Relaxed structures from a DFT study of Cr on In's site in InAs (F-43m)

They can include metastable forms and reference structures, such as a clean host or a free molecule. Learned potentials proposed many of the starting structures, and made any amorphous part.

A periodic cell (As64CrIn63, charge -1, atomic moments summing to 3.3 μB), relaxed in r2SCAN+rVV10:
128
Lattice="-12.1647 0 12.1647 0 12.1647 12.1647 -12.1647 12.1647 0" pbc="T T T"
In -6.084 6.084 0
As -10.643 10.645 4.549
As -4.561 4.561 4.562
As -7.603 7.601 4.561
As -13.686 13.69 4.55
In -6.082 -0.001 6.083
In -12.167 6.085 6.08
In -6.082 6.081 6.082
In 0 6.085 6.085
In -9.127 9.128 6.075
In -12.165 12.169 6.066
In -15.204 15.196 6.076
As -7.603 4.559 7.604
As -10.642 7.604 7.603
As -4.561 7.601 7.603
As -7.601 10.642 7.603
As -13.685 10.652 7.598
As -16.731 13.688 7.607
As -10.644 13.686 7.6
As -13.689 16.724 7.6
In -15.212 6.091 9.119
In -9.127 6.075 9.129
In -12.167 9.129 9.12
In -6.072 9.129 9.129
In -15.21 12.166 9.123
In -9.12 12.17 9.122
In -18.266 15.192 9.134
In -12.164 15.208 9.122
In -15.206 18.245 9.128
As -10.648 4.551 10.648
As -13.686 7.609 10.644
As -7.602 7.604 10.643
As -10.642 10.648 10.644
As -4.546 10.646 10.644
As -16.734 10.652 10.646
As -19.794 13.678 10.649
As -13.687 13.687 10.644
As -7.597 13.687 10.645
As -16.734 16.721 10.643
As -10.644 16.727 10.645
As -13.682 19.772 10.639
Cr -12.115 0.009 12.124
In -12.166 6.08 12.167
In -15.212 9.129 12.164
In -9.118 9.129 12.168
In -18.267 12.167 12.168
In -12.165 12.167 12.166
In -6.063 12.17 12.165
In -21.333 15.165 12.2
In -15.21 15.207 12.167
In -9.12 15.208 12.165
In -18.244 18.25 12.168
In -12.165 18.256 12.166
In -15.151 21.335 12.187
As -22.907 13.618 13.643
As -13.59 22.939 13.591
As -13.688 4.56 13.688
As -16.731 7.608 13.688
As -10.643 7.609 13.686
As -19.788 10.643 13.681
As -13.687 10.647 13.687
As -7.595 10.652 13.685
As -16.732 13.685 13.685
As -10.643 13.687 13.686
As -4.547 13.69 13.686
As -19.779 16.723 13.68
As -13.685 16.726 13.685
As -7.598 16.723 13.69
As -16.706 19.787 13.673
As -10.638 19.772 13.683
In -15.204 6.084 15.203
In -18.26 9.133 15.2
In -12.163 9.129 15.212
In -21.319 12.195 15.175
In -15.21 12.169 15.209
In -9.121 12.166 15.209
In -24.301 15.197 15.192
In -18.252 15.211 15.206
In -12.166 15.207 15.21
In -6.073 15.195 15.204
In -9.126 18.244 15.205
In -21.282 18.256 15.212
In -15.204 18.256 15.204
In -18.232 21.297 15.207
In -12.186 21.335 15.152
In -15.172 24.304 15.174
As -13.688 7.608 16.73
As -16.728 10.643 16.727
As -10.644 10.651 16.733
As -19.772 13.684 16.722
As -13.685 13.685 16.73
As -7.604 13.688 16.731
As -22.808 16.738 16.729
As -16.726 16.733 16.724
As -10.641 16.721 16.733
As -19.762 19.782 16.726
As -13.673 19.787 16.708
As -16.72 22.825 16.721
In -18.247 12.168 18.247
In -21.287 15.212 18.243
In -18.247 18.256 18.248
In -15.207 21.297 18.235
In -15.201 9.133 18.258
In -12.167 12.166 18.265
In -15.207 15.211 18.25
In -9.131 15.192 18.264
In -21.285 21.294 18.257
As -13.681 10.643 19.787
As -16.72 13.684 19.771
As -10.647 13.677 19.792
As -19.766 16.729 19.767
As -13.68 16.722 19.779
As -22.808 19.765 19.765
As -16.727 19.782 19.763
As -19.767 22.817 19.767
In -15.173 12.197 21.32
In -18.241 15.212 21.287
In -12.199 15.163 21.332
In -21.288 18.251 21.288
In -24.289 21.303 21.308
In -18.258 21.294 21.287
In -21.318 24.281 21.318
As -16.728 16.737 22.809
As -19.764 19.764 22.808
As -13.638 13.615 22.911
As -22.86 22.842 22.862
In -15.19 15.196 24.301
In -21.308 21.301 24.289

A periodic cell (As64CrIn63, atomic moments summing to 2.7 μB), relaxed in r2SCAN+rVV10:
128
Lattice="-12.1647 0 12.1647 0 12.1647 12.1647 -12.1647 12.1647 0" pbc="T T T"
In -6.096 6.091 0.004
In -9.121 6.079 3.042
In -3.027 6.054 3.033
In -6.067 9.105 3.042
In -12.157 9.154 3.018
In -9.111 12.153 3.05
As -4.56 4.555 4.561
As -7.6 7.596 4.564
As -10.633 10.636 4.578
As -13.682 13.679 4.559
In -12.16 6.088 6.072
In -6.081 6.075 6.083
In -9.123 9.106 6.097
In -3.033 9.11 6.08
In -18.248 12.163 6.084
In -12.162 12.163 6.085
In -6.085 12.152 6.08
In -15.204 15.2 6.081
In -9.127 15.213 6.087
In -12.163 18.251 6.091
As -7.604 4.555 7.604
As -10.646 7.587 7.616
As -4.561 7.599 7.603
As -13.685 10.64 7.603
As -7.603 10.639 7.611
As -16.723 13.679 7.604
As -10.643 13.687 7.606
As -13.685 16.725 7.603
In -9.132 6.055 9.138
In -3.039 6.086 9.125
In -12.167 9.119 9.128
In -6.085 9.111 9.131
In -15.204 12.161 9.127
In -9.125 12.166 9.129
In -18.245 15.201 9.122
In -12.162 15.21 9.128
In -6.092 15.217 9.123
In -21.327 12.156 9.169
As -13.683 7.594 10.646
As -7.61 7.591 10.649
As -16.726 10.64 10.644
As -10.645 10.64 10.646
As -4.562 10.649 10.639
As -19.764 13.683 10.646
As -13.685 13.687 10.645
As -7.603 13.688 10.645
As -16.725 16.727 10.643
As -10.641 16.735 10.643
As -13.683 19.776 10.648
As -10.655 4.529 10.653
Cr -12.212 0.082 12.132
In -12.165 6.066 12.166
In -15.203 9.119 12.163
In -9.126 9.12 12.169
In -21.311 9.156 12.171
In -3 9.173 12.169
In -18.245 12.163 12.168
In -12.165 12.166 12.165
In -6.082 12.164 12.166
In -21.314 15.159 12.184
In -15.203 15.21 12.167
In -9.125 15.21 12.164
In -18.239 18.25 12.166
In -12.162 18.255 12.167
As -22.858 13.537 13.617
As -13.547 22.9 13.59
As -13.677 4.528 13.673
As -16.712 7.586 13.683
As -10.645 7.594 13.684
As -19.749 10.634 13.696
As -13.683 10.64 13.684
As -7.601 10.639 13.686
As -16.723 13.688 13.686
As -10.643 13.686 13.685
As -4.555 13.682 13.681
As -19.777 16.717 13.678
As -13.686 16.734 13.687
As -7.6 16.721 13.687
As -16.707 19.796 13.674
As -10.639 19.767 13.689
In -12.161 9.12 15.204
In -15.203 12.165 15.204
In -9.125 12.161 15.204
In -24.306 15.152 15.169
In -18.243 15.213 15.203
In -12.166 15.209 15.204
In -6.079 15.197 15.206
In -21.288 18.241 15.206
In -15.201 18.268 15.201
In -18.24 21.291 15.209
In -15.164 24.315 15.165
As -13.68 7.591 16.718
As -16.718 10.639 16.726
As -10.642 10.639 16.727
As -19.765 13.694 16.728
As -13.684 13.687 16.724
As -7.604 13.678 16.725
As -22.817 16.714 16.714
As -16.725 16.742 16.717
As -10.642 16.722 16.728
As -19.771 19.771 16.725
As -13.674 19.79 16.713
As -16.71 22.821 16.71
In -12.165 12.164 18.246
In -15.205 15.217 18.236
In -9.123 15.197 18.25
In -18.248 18.254 18.247
In -15.207 21.293 18.24
In -21.286 21.291 18.257
As -13.69 10.65 19.768
As -16.741 13.703 19.751
As -10.648 13.681 19.773
As -19.777 16.743 19.768
As -13.686 16.735 19.758
As -22.823 19.802 19.792
As -16.727 19.777 19.766
As -19.786 22.823 19.787
In -12.163 9.181 21.341
In -15.222 12.183 21.274
In -12.192 15.187 21.291
In -15.209 18.248 21.285
In -21.293 18.27 21.293
In -18.255 21.292 21.287
As -13.665 13.635 22.836
As -16.739 16.741 22.805
As -19.782 19.793 22.82
As -22.903 22.917 22.961
In -15.211 15.193 24.299

A periodic cell (As27CrIn26, charge +1, net moment 2 μB), relaxed in HSE06 with forces of up to 0.12 eV/Å left:
54
Lattice="9.1235 0 -9.1235 0 9.1235 -9.1235 9.1235 9.1235 0" pbc="T T T"
As 10.513 10.533 -16.864
As 16.776 16.806 -16.778
As 13.676 13.67 -16.731
In 9.14 6.098 -15.202
In 12.14 9.137 -15.231
As 10.647 7.615 -13.683
As 7.607 10.643 -13.67
As 13.685 10.646 -13.685
As 10.638 13.67 -13.693
As 16.729 13.672 -13.678
As 13.684 16.711 -13.686
In 6.089 6.079 -12.156
In 9.127 9.123 -12.152
In 12.161 12.163 -12.162
In 15.23 9.137 -12.138
As 10.645 4.575 -10.645
As 7.604 7.601 -10.644
As 13.681 7.615 -10.645
As 4.58 10.643 -10.64
As 10.643 10.647 -10.643
As 7.612 13.69 -10.636
As 13.691 13.671 -10.64
As 10.598 16.807 -10.586
As 16.849 10.548 -10.514
In 6.099 3.031 -9.087
In 3.046 6.097 -9.1
In 9.124 6.091 -9.123
In 6.096 9.122 -9.119
In 12.151 9.122 -9.125
In 9.124 12.16 -9.122
Cr 9.116 18.164 -9.13
As 7.603 4.575 -7.599
As 4.569 7.615 -7.597
As 10.642 7.6 -7.603
As 7.604 10.646 -7.602
As 13.666 10.642 -7.605
As 10.636 13.688 -7.608
In 6.074 0.044 -6.072
In 9.1 3.022 -6.105
In 3.039 3.063 -6.08
In 6.077 6.093 -6.068
In 12.157 6.076 -6.089
In 9.121 9.122 -6.092
In 6.085 12.163 -6.085
As 4.562 4.564 -4.56
As 7.603 7.614 -4.56
As 10.64 10.642 -4.576
In 3.052 0.043 -3.047
In 0.029 3.028 -3.02
In 6.088 3.063 -3.038
In 3.051 6.093 -3.049
In 9.115 6.097 -3.039
In 3.021 3.024 -0.03
In 6.082 6.096 -0.015

A periodic cell (As27CrIn26, net moment 3 μB), relaxed in HSE06:
54
Lattice="9.1235 0 -9.1235 0 9.1235 -9.1235 9.1235 9.1235 0" pbc="T T T"
In 12.144 12.123 -18.217
As 10.604 10.51 -16.759
As 16.8 16.827 -16.808
As 13.689 13.691 -16.739
In 9.123 6.13 -15.22
In 12.184 9.139 -15.184
In 9.154 12.126 -15.22
In 15.211 12.182 -15.209
In 12.167 15.202 -15.205
As 10.656 7.605 -13.673
As 7.611 10.646 -13.674
As 13.687 10.671 -13.684
As 10.636 13.691 -13.68
As 16.739 13.69 -13.686
As 13.685 16.732 -13.684
In 12.153 6.063 -12.154
In 9.127 9.12 -12.155
In 15.184 9.128 -12.188
In 12.163 12.181 -12.156
In 15.205 15.202 -12.162
As 13.671 7.6 -10.656
As 10.638 4.524 -10.634
As 7.607 7.591 -10.639
As 16.761 10.5 -10.612
As 4.571 10.645 -10.634
As 10.642 10.651 -10.642
As 7.605 13.703 -10.643
As 13.684 13.69 -10.626
As 10.561 16.825 -10.571
Cr 9.121 0.036 -9.127
In 3.023 6.131 -9.117
In 9.124 6.061 -9.122
In 15.222 6.125 -9.123
In 6.092 9.119 -9.118
In 12.156 9.117 -9.128
In 15.23 12.121 -9.137
In 9.123 12.178 -9.123
As 7.613 4.525 -7.606
As 4.574 7.606 -7.589
As 10.64 7.59 -7.607
As 13.671 10.643 -7.609
As 7.605 10.651 -7.604
As 10.639 13.703 -7.604
In 6.098 0.029 -6.094
In 3.037 3.059 -6.085
In 6.093 6.063 -6.092
In 9.119 9.117 -6.091
As 4.562 4.56 -4.56
As 7.592 7.6 -4.575
As 10.637 10.644 -4.575
In 3.027 0.029 -3.026
In 6.087 3.055 -3.034
In 9.128 6.123 -3.028
In 9.105 12.124 -3.02

A periodic cell (As27CrIn26, charge -1, net moment 4 μB), relaxed in HSE06 with forces of up to 0.12 eV/Å left:
54
Lattice="9.1235 0 -9.1235 0 9.1235 -9.1235 9.1235 9.1235 0" pbc="T T T"
In 12.129 12.152 -18.204
In 15.229 15.218 -18.224
As 10.557 10.586 -16.805
As 16.816 16.74 -16.799
As 13.681 13.689 -16.729
In 15.264 18.232 -15.254
In 12.122 9.182 -15.243
In 9.165 12.156 -15.234
In 15.193 12.17 -15.196
In 12.178 15.216 -15.194
In 18.233 15.21 -15.215
As 10.65 7.605 -13.7
As 7.614 10.649 -13.699
As 13.681 10.631 -13.689
As 10.647 13.689 -13.689
As 16.721 13.69 -13.683
As 13.685 16.765 -13.684
In 12.169 6.099 -12.16
In 9.128 9.121 -12.174
In 6.08 12.154 -12.164
In 12.176 12.17 -12.174
In 15.194 15.216 -12.172
In 15.242 9.184 -12.132
In 18.211 12.163 -12.138
In 9.145 15.213 -12.149
In 12.112 18.232 -12.11
As 10.649 4.561 -10.648
As 7.602 7.604 -10.643
As 13.708 7.607 -10.648
As 4.543 10.648 -10.632
As 10.65 10.642 -10.648
As 16.801 10.601 -10.579
As 7.599 13.677 -10.649
As 13.686 13.689 -10.642
As 10.562 16.741 -10.562
In 15.239 12.157 -9.159
In 9.124 6.074 -9.122
In 6.069 9.121 -9.118
In 12.179 9.12 -9.126
In 9.125 12.165 -9.122
In 12.146 15.215 -9.137
Cr 9.111 18.208 -9.135
As 7.599 4.561 -7.596
As 4.542 7.606 -7.596
As 10.645 7.604 -7.602
As 7.597 10.642 -7.598
As 13.706 10.645 -7.612
As 10.651 13.672 -7.594
In 3.05 3.027 -6.076
In 6.083 6.099 -6.08
In 9.121 9.121 -6.069
As 4.563 4.562 -4.56
As 7.598 7.605 -4.543
As 10.634 10.648 -4.545

A periodic cell (As27CrIn26, charge +3), relaxed in HSE06 with forces of up to 0.10 eV/Å left:
54
Lattice="9.1235 0 -9.1235 0 9.1235 -9.1235 9.1235 9.1235 0" pbc="T T T"
As 10.398 10.407 -16.989
As 16.863 16.888 -16.864
As 13.692 13.692 -16.707
As 10.632 7.607 -13.67
As 7.614 10.611 -13.664
As 13.689 10.68 -13.68
As 10.662 13.693 -13.677
As 16.716 13.689 -13.687
As 13.686 16.717 -13.683
In 6.09 6.092 -12.156
In 9.134 9.114 -12.127
In 12.151 12.16 -12.144
As 13.683 13.689 -10.654
As 10.625 4.587 -10.63
As 7.597 7.602 -10.648
As 13.671 7.609 -10.635
As 4.584 10.613 -10.633
As 10.643 10.645 -10.642
As 7.617 13.673 -10.629
As 10.514 16.889 -10.498
As 16.949 10.44 -10.407
In 3.037 6.09 -9.076
In 9.123 6.128 -9.123
In 6.12 9.116 -9.111
In 12.13 9.112 -9.135
In 9.121 12.137 -9.125
Cr 9.113 18.19 -9.132
In 6.049 3.077 -9.048
As 7.617 4.587 -7.621
As 4.578 7.608 -7.615
As 10.647 7.603 -7.599
As 7.605 10.645 -7.602
As 13.662 10.613 -7.616
As 10.627 13.671 -7.62
In 6.07 0.05 -6.071
In 3.038 3.059 -6.081
In 0.043 6.092 -6.087
In 6.067 6.082 -6.06
In 12.158 6.097 -6.088
In 3.066 9.074 -6.055
In 9.111 9.111 -6.114
In 6.101 12.16 -6.095
In 9.045 3.094 -6.035
As 4.559 4.547 -4.564
As 7.611 7.608 -4.572
As 10.629 10.612 -4.582
In 3.052 0.05 -3.052
In 0.07 3.075 -3.072
In 3.061 6.082 -3.057
In 6.085 3.065 -3.042
In 9.085 6.098 -3.029
In 6.076 9.084 -3.047
In 3.089 3.095 -0.081
In 6.091 6.095 -0.042

A periodic cell (As27CrIn26, charge -3), relaxed in HSE06 with forces of up to 0.20 eV/Å left:
54
Lattice="9.1235 0 -9.1235 0 9.1235 -9.1235 9.1235 9.1235 0" pbc="T T T"
In 12.147 12.126 -18.195
In 15.292 15.281 -18.189
As 16.991 16.921 -17.006
As 10.551 10.521 -16.828
As 13.695 13.709 -16.749
In 18.177 15.282 -15.302
In 15.331 18.147 -15.329
In 12.139 9.156 -15.242
In 9.191 12.131 -15.233
In 15.193 12.193 -15.194
In 12.211 15.212 -15.177
As 10.638 7.593 -13.714
As 7.599 10.643 -13.724
As 13.684 10.637 -13.695
As 10.642 13.713 -13.688
As 16.753 13.704 -13.691
As 13.701 16.807 -13.691
In 12.161 6.096 -12.162
In 9.128 9.136 -12.191
In 6.097 12.157 -12.166
In 12.19 12.198 -12.185
In 15.179 15.204 -12.203
In 15.243 9.166 -12.148
In 18.194 12.108 -12.14
In 9.196 15.283 -12.093
In 12.062 18.151 -12.068
As 10.652 4.533 -10.658
As 7.603 7.595 -10.656
As 4.538 10.644 -10.666
As 10.654 10.654 -10.654
As 7.597 13.71 -10.665
As 13.711 7.599 -10.648
As 13.694 13.709 -10.623
As 16.858 10.476 -10.539
As 10.384 16.931 -10.405
In 15.257 12.107 -9.2
In 12.074 15.288 -9.206
Cr 9.148 0.131 -9.119
In 9.133 6.063 -9.13
In 6.068 9.137 -9.134
In 12.193 9.136 -9.127
In 9.129 12.204 -9.13
As 7.606 4.535 -7.61
As 4.544 7.595 -7.623
As 10.658 7.595 -7.604
As 13.728 10.643 -7.601
As 7.604 10.654 -7.607
As 10.661 13.711 -7.599
In 6.098 6.097 -6.104
In 9.135 9.136 -6.07
In 12.171 12.158 -6.103
As 4.569 4.564 -4.571
As 7.615 7.598 -4.555
As 10.667 10.647 -4.546

A periodic cell (As27CrIn26, charge -2, net moment 5 μB), relaxed in HSE06:
54
Lattice="9.1235 0 -9.1235 0 9.1235 -9.1235 9.1235 9.1235 0" pbc="T T T"
In 12.114 12.117 -18.199
In 15.229 15.239 -18.178
As 10.531 10.554 -16.842
As 16.758 16.79 -16.757
As 13.67 13.664 -16.742
In 12.108 9.2 -15.263
In 9.173 12.117 -15.257
In 15.186 12.171 -15.186
In 12.166 15.18 -15.202
In 18.185 15.241 -15.23
In 15.219 18.207 -15.217
As 10.641 7.61 -13.71
As 13.683 10.614 -13.686
As 7.593 10.655 -13.697
As 10.625 13.666 -13.698
As 16.74 13.668 -13.675
As 13.685 16.711 -13.687
In 12.16 6.116 -12.155
In 9.123 9.13 -12.182
In 6.095 12.186 -12.153
In 12.182 12.172 -12.185
In 15.205 15.184 -12.167
In 12.156 18.206 -12.151
In 15.261 9.201 -12.106
In 18.2 12.123 -12.116
In 9.191 15.241 -12.135
As 10.651 4.552 -10.651
As 4.552 10.655 -10.653
As 7.602 7.601 -10.646
As 13.711 7.612 -10.637
As 10.646 10.65 -10.646
As 7.607 13.721 -10.638
As 13.697 13.667 -10.633
As 10.62 16.789 -10.609
As 16.83 10.57 -10.535
In 15.252 12.126 -9.166
In 12.146 15.238 -9.184
In 9.124 6.064 -9.122
In 6.067 9.13 -9.124
In 12.181 9.131 -9.118
In 9.125 12.188 -9.121
Cr 9.116 18.147 -9.134
As 7.596 4.553 -7.593
As 4.539 7.61 -7.604
As 10.644 7.6 -7.6
As 7.601 10.65 -7.599
As 13.696 10.656 -7.592
As 10.643 13.72 -7.604
In 3.033 3.062 -6.087
In 6.092 6.116 -6.083
In 9.127 9.131 -6.062
As 4.563 4.584 -4.559
As 7.609 7.612 -4.532
As 10.654 10.655 -4.546

A periodic cell (As27CrIn26, charge +3, net moment 2 μB), relaxed in HSE06:
54
Lattice="9.1235 0 -9.1235 0 9.1235 -9.1235 9.1235 9.1235 0" pbc="T T T"
As 10.53 10.55 -16.848
As 16.787 16.785 -16.786
As 13.677 13.655 -16.735
In 12.136 9.157 -15.236
In 15.21 12.182 -15.206
In 12.164 15.204 -15.204
As 10.642 7.607 -13.691
As 7.596 10.639 -13.683
As 13.683 10.63 -13.687
As 10.634 13.656 -13.694
As 16.736 13.66 -13.677
As 13.685 16.709 -13.684
In 6.084 6.079 -12.164
In 12.164 6.11 -12.166
In 9.114 9.146 -12.165
In 12.161 12.182 -12.161
In 15.231 9.16 -12.136
As 4.569 10.64 -10.652
As 10.643 4.571 -10.644
As 7.597 7.586 -10.649
As 13.689 7.603 -10.643
As 10.641 10.625 -10.642
As 7.606 13.676 -10.643
As 13.691 13.66 -10.634
As 10.591 16.785 -10.575
As 16.831 10.565 -10.531
In 6.099 3.034 -9.09
In 3.046 6.092 -9.1
In 9.122 6.107 -9.123
In 15.205 6.096 -9.135
In 6.085 9.147 -9.131
In 12.163 9.146 -9.113
In 9.124 12.185 -9.122
Cr 9.115 18.182 -9.131
As 7.604 4.571 -7.601
As 4.562 7.607 -7.601
As 10.649 7.583 -7.597
As 7.607 10.626 -7.603
As 13.678 10.637 -7.593
As 10.643 13.675 -7.601
In 6.083 0.017 -6.082
In 9.101 3.029 -6.107
In 3.046 3.061 -6.074
In 0.016 6.094 -6.082
In 6.085 6.111 -6.077
In 9.133 9.146 -6.078
As 4.561 4.574 -4.561
As 7.607 7.604 -4.551
As 10.652 10.637 -4.562
In 3.043 0.017 -3.037
In 0.027 3.031 -3.02
In 6.08 3.067 -3.046
In 9.118 6.098 -3.036
In 3.019 3.033 -0.028

A periodic cell (As27CrIn26, charge -3, net moment 4 μB), relaxed in HSE06:
54
Lattice="9.1235 0 -9.1235 0 9.1235 -9.1235 9.1235 9.1235 0" pbc="T T T"
In 12.127 12.122 -18.19
In 15.229 15.242 -18.184
As 10.554 10.565 -16.818
As 16.763 16.797 -16.766
As 13.678 13.676 -16.737
In 12.118 9.188 -15.253
In 9.183 12.121 -15.242
In 15.18 12.166 -15.191
In 12.165 15.186 -15.204
In 18.185 15.246 -15.236
In 15.225 18.215 -15.224
As 10.645 7.597 -13.709
As 7.602 10.647 -13.692
As 13.684 10.614 -13.686
As 10.63 13.679 -13.69
As 16.734 13.677 -13.683
As 13.683 16.727 -13.688
In 12.164 6.103 -12.152
In 9.132 9.122 -12.174
In 12.177 12.166 -12.192
In 15.202 15.192 -12.17
In 15.251 9.192 -12.117
In 18.195 12.133 -12.125
In 6.101 12.179 -12.146
In 9.185 15.244 -12.134
In 12.148 18.214 -12.144
As 10.652 4.54 -10.647
As 7.603 7.592 -10.643
As 13.713 7.607 -10.64
As 4.556 10.647 -10.644
As 16.811 10.583 -10.556
As 10.65 10.653 -10.647
As 7.609 13.725 -10.635
As 13.689 13.674 -10.639
As 10.61 16.796 -10.604
In 15.245 12.134 -9.172
In 12.141 15.242 -9.186
In 9.128 6.059 -9.117
In 6.073 9.121 -9.114
In 12.175 9.123 -9.129
In 9.118 12.18 -9.127
Cr 9.119 18.194 -9.13
As 7.6 4.539 -7.591
As 4.539 7.597 -7.599
As 10.647 7.6 -7.597
As 7.599 10.653 -7.596
As 13.693 10.654 -7.601
As 10.637 13.72 -7.611
In 6.095 6.103 -6.079
In 9.116 9.123 -6.07
In 12.152 12.183 -6.092
As 4.564 4.566 -4.558
As 10.645 10.652 -4.551
As 7.607 7.607 -4.53

A periodic cell (As27CrIn26, charge +1, net moment 4 μB), relaxed in DD-RSH-CAM:
54
Lattice="9.1235 0 -9.1235 0 9.1235 -9.1235 9.1235 9.1235 0" pbc="T T T"
As 10.532 10.545 -16.848
As 13.662 13.657 -16.73
As 16.718 16.762 -16.722
In 9.128 6.101 -15.191
In 12.131 9.161 -15.242
As 10.648 7.617 -13.684
As 7.603 10.648 -13.671
As 13.68 10.649 -13.689
As 10.639 13.658 -13.707
As 16.73 13.662 -13.667
As 13.684 16.708 -13.684
In 6.093 6.082 -12.153
In 9.122 9.124 -12.157
In 12.159 12.166 -12.162
In 15.228 9.16 -12.139
As 10.652 4.574 -10.645
As 7.605 7.599 -10.642
As 13.686 7.615 -10.645
As 4.582 10.649 -10.646
As 10.64 10.645 -10.641
As 7.616 13.711 -10.631
As 13.701 13.663 -10.64
As 10.653 16.766 -10.642
As 16.818 10.572 -10.545
In 6.105 3.029 -9.088
In 3.057 6.101 -9.11
In 9.124 6.087 -9.123
In 15.192 6.095 -9.12
In 6.092 9.124 -9.124
In 12.156 9.123 -9.124
In 9.122 12.17 -9.124
Cr 9.11 18.13 -9.132
As 7.603 4.574 -7.592
As 4.569 7.616 -7.595
As 10.642 7.6 -7.603
As 7.607 10.645 -7.605
As 13.665 10.645 -7.598
As 10.631 13.706 -7.613
In 6.064 0.04 -6.06
In 9.117 3.009 -6.119
In 3.032 3.073 -6.086
In 6.08 6.1 -6.065
In 12.156 6.079 -6.091
In 9.123 9.123 -6.088
In 6.086 12.166 -6.087
As 4.563 4.561 -4.56
As 7.604 7.616 -4.553
As 10.645 10.644 -4.575
In 3.065 0.04 -3.056
In 9.135 6.097 -3.05
In 0.027 3.026 -3.012
In 6.097 3.075 -3.031
In 3.052 6.101 -3.049
In 3.011 3.013 -0.015

A periodic cell (As27CrIn26, charge -1, net moment 4 μB), relaxed in DD-RSH-CAM with forces of up to 0.14 eV/Å left:
54
Lattice="9.1235 0 -9.1235 0 9.1235 -9.1235 9.1235 9.1235 0" pbc="T T T"
In 12.135 12.155 -18.208
In 15.226 15.215 -18.221
As 10.569 10.601 -16.794
As 16.801 16.73 -16.783
As 13.679 13.689 -16.727
In 12.126 9.179 -15.24
In 9.162 12.159 -15.229
In 15.195 12.17 -15.198
In 12.179 15.219 -15.193
In 18.231 15.207 -15.212
In 15.259 18.227 -15.25
As 10.65 7.604 -13.699
As 7.611 10.649 -13.698
As 13.681 10.633 -13.689
As 10.649 13.689 -13.69
As 16.719 13.69 -13.682
As 13.686 16.766 -13.684
In 12.17 6.099 -12.161
In 9.127 9.121 -12.175
In 6.08 12.154 -12.164
In 12.174 12.17 -12.172
In 9.148 15.21 -12.151
In 15.193 15.219 -12.173
In 15.238 9.181 -12.135
In 18.214 12.167 -12.144
In 12.116 18.227 -12.114
As 10.65 4.563 -10.649
As 7.602 7.604 -10.643
As 13.708 7.606 -10.647
As 4.544 10.647 -10.635
As 10.649 10.641 -10.647
As 16.789 10.617 -10.59
As 7.598 13.678 -10.649
As 13.687 13.689 -10.644
As 10.578 16.732 -10.577
In 15.233 12.16 -9.156
In 9.124 6.074 -9.122
In 6.069 9.121 -9.119
In 12.179 9.121 -9.125
In 9.124 12.166 -9.122
In 12.149 15.212 -9.139
Cr 9.111 18.206 -9.135
As 7.598 4.562 -7.595
As 4.542 7.605 -7.596
As 10.644 7.604 -7.602
As 7.598 10.641 -7.599
As 13.705 10.644 -7.609
As 10.652 13.673 -7.593
In 3.049 3.026 -6.076
In 6.082 6.098 -6.079
In 9.121 9.122 -6.069
As 4.563 4.561 -4.56
As 7.599 7.604 -4.543
As 10.637 10.647 -4.545

A periodic cell (As27CrIn26, charge +3), relaxed in DD-RSH-CAM with forces of up to 0.32 eV/Å left:
54
Lattice="9.1235 0 -9.1235 0 9.1235 -9.1235 9.1235 9.1235 0" pbc="T T T"
As 10.489 10.494 -16.903
As 16.836 16.854 -16.833
As 13.679 13.662 -16.737
In 9.13 6.114 -15.224
In 12.122 9.16 -15.241
In 15.208 12.189 -15.203
In 12.167 15.21 -15.195
As 10.644 7.601 -13.687
As 7.602 10.634 -13.68
As 13.684 10.629 -13.684
As 10.628 13.661 -13.685
As 16.738 13.667 -13.678
As 13.681 16.722 -13.677
In 12.167 6.098 -12.169
In 9.115 9.138 -12.163
In 12.16 12.186 -12.157
In 15.198 15.205 -12.166
In 15.24 9.161 -12.12
As 10.642 4.574 -10.644
As 7.593 7.58 -10.647
As 13.685 7.597 -10.646
As 4.575 10.644 -10.649
As 10.642 10.617 -10.644
As 7.607 13.671 -10.637
As 13.686 13.662 -10.624
As 16.89 10.511 -10.491
As 10.549 16.845 -10.532
In 6.112 3.02 -9.096
In 3.034 6.106 -9.092
In 9.118 6.104 -9.121
In 15.224 6.117 -9.125
In 6.085 9.147 -9.13
In 12.161 9.136 -9.117
In 9.124 12.175 -9.124
Cr 9.131 18.188 -9.141
As 7.603 4.567 -7.598
As 4.569 7.608 -7.592
As 10.646 7.575 -7.595
As 7.601 10.625 -7.6
As 13.676 10.63 -7.601
As 10.635 13.67 -7.604
In 6.093 0.014 -6.092
In 9.107 3.019 -6.114
In 3.048 3.056 -6.087
In 6.079 6.097 -6.072
In 9.131 9.145 -6.083
As 4.559 4.556 -4.563
As 7.599 7.604 -4.561
As 10.648 10.639 -4.571
In 3.038 0.033 -3.034
In 0.025 3.027 -3.014
In 6.088 3.062 -3.049
In 9.108 6.112 -3.023
In 3.011 3.028 -0.023

A periodic cell (As27CrIn26, charge -3), relaxed in DD-RSH-CAM with forces of up to 0.15 eV/Å left:
54
Lattice="9.1235 0 -9.1235 0 9.1235 -9.1235 9.1235 9.1235 0" pbc="T T T"
In 12.162 12.149 -18.193
As 16.914 16.852 -16.926
As 10.576 10.571 -16.809
As 13.702 13.722 -16.743
In 15.304 18.16 -15.307
In 12.142 9.165 -15.239
In 9.197 12.151 -15.22
In 15.205 12.186 -15.205
In 12.211 15.225 -15.172
As 10.646 7.599 -13.712
As 7.604 10.646 -13.727
As 13.692 10.643 -13.693
As 10.644 13.724 -13.677
As 16.751 13.721 -13.701
As 13.703 16.818 -13.687
In 12.161 6.089 -12.166
In 9.131 9.139 -12.189
In 6.088 12.148 -12.174
In 18.191 12.137 -12.159
In 12.181 12.187 -12.178
In 15.178 15.214 -12.209
In 15.242 9.165 -12.144
In 9.162 15.259 -12.103
In 12.076 18.159 -12.091
As 10.645 4.54 -10.65
As 7.604 7.605 -10.66
As 13.706 7.601 -10.657
As 4.533 10.643 -10.662
As 10.654 10.647 -10.65
As 7.592 13.687 -10.668
As 16.823 10.553 -10.567
As 13.688 13.72 -10.632
As 10.465 16.854 -10.47
In 15.233 12.135 -9.197
In 12.096 15.258 -9.175
Cr 9.14 0.065 -9.124
In 9.135 6.084 -9.127
In 6.071 9.137 -9.134
In 12.196 9.14 -9.127
In 9.13 12.188 -9.13
In 6.156 15.255 -9.098
As 7.614 4.538 -7.616
As 4.55 7.601 -7.612
As 10.663 7.609 -7.603
As 7.608 10.645 -7.609
As 13.731 10.649 -7.603
As 10.668 13.694 -7.6
In 9.088 15.256 -6.17
In 6.099 6.09 -6.102
In 9.136 9.138 -6.069
In 12.17 12.148 -6.098
As 4.567 4.566 -4.574
As 7.605 7.603 -4.556
As 10.661 10.651 -4.539
